beta-LaS2: calculated and measured properties

Volume
- calculated, DFT-HSE06: 23.06 Å³/atom
- calculated, r2SCAN+D3(BJ)-ATM: 23.01 Å³/atom
- calculated, DFT-PBEsol: 22.15 Å³/atom
- calculated, MACE-MPA-0 (machine-learned potential): 23.2 Å³/atom
- calculated, DFT-r2SCAN: 23.32 Å³/atom
- experiment: 22.93 Å³/atom (diffraction)